Computed values

PET-OMAD-S+D3(BJ) (machine-learned potential) run on tetragonal LaVO4 [I41/amd], +2% uniaxial strain along [001] finished: mean atomic volume = 15.2 Å^3/atom [measured: unstrained LaVO4 (P21/c): volume 13.91 Å³/atom (diffraction)]